{"compound": "Ge2SSe", "space_group": "Pmc2_1, no. 26", "system": "two-dimensional structure, 3 layers", "method": "HSE06@PBE", "remark": "doubtful", "ionization energy [eV]": 4.72, "expt.": "Ge2SSe (alloy, Pnma): ionisation energy = 5.6 eV (XPS)"}
{"compound": "Sb2Se2Te", "space_group": "R3m, no. 160", "system": "two-dimensional structure, 2 layers", "method": "DFT-LDA", "remark": "doubtful", "ionization energy [eV]": 4.66}
{"compound": "Hf3SSe7Zr", "space_group": "Cm, no. 8", "system": "two-dimensional structure, 2 layers", "method": "HSE06@PBE", "ionization energy [eV]": 5.99}
{"compound": "S4Se2Sn3", "space_group": "C2/m, no. 12", "system": "two-dimensional structure, 1 layer", "method": "r2SCAN+D3(BJ)", "ionization energy [eV]": 6.45}
{"compound": "CCsN", "space_group": "Amm2, no. 38", "system": "(010) surface, 11.5 Å film", "method": "r2SCAN meta-GGA", "ionization energy [eV]": 6.01}
{"compound": "ZnAs", "space_group": "Pbca", "system": "(100) surface, 8.6 Å film", "method": "PBEsol+U", "ionization energy [eV]": 5.08}
{"compound": "BInP2", "space_group": "R3m, no. 160", "system": "(11-20) surface, 5.5 Å film", "method": "DFT (PBE)", "ionization energy [eV]": 4.21}
{"compound": "C2Cs2Pd", "space_group": "P-3m1, no. 164", "system": "(11-20) surface, 11.5 Å film", "method": "HSE06@PBE", "ionization energy [eV]": 3.12}
{"compound": "MgO2Zn", "space_group": "P4/mmm, no. 123", "system": "(110) surface, 10.6 Å film", "method": "HSE06@PBE", "ionization energy [eV]": 5.86}
{"compound": "wurtzite SZn", "space_group": "P6_3mc, no. 186", "system": "(11-20) surface, 7.6 Å film", "method": "DFT-LDA", "ionization energy [eV]": 6.41, "expt.": "SZn (phase not stated): ionisation energy = 7.5 eV"}
{"compound": "C2KLaO6", "space_group": "Cm, no. 8", "system": "(010) surface, 10.4 Å film", "method": "PBE+D4", "ionization energy [eV]": 6.21}
{"compound": "cubic ClCsO4", "system": "(001) surface, 12.1 Å film", "method": "r2SCAN meta-GGA", "ionization energy [eV]": 7.41}